| Formula | Method | Remark | Top optical phonon [cm-1] | lab value |
|---|---|---|---|---|
| B1 KI | r2SCAN-L | without LO-TO splitting | 102 | KI (Fm-3m): highest zone-centre phonon 101 cm⁻¹ (film, far-infrared transmission) |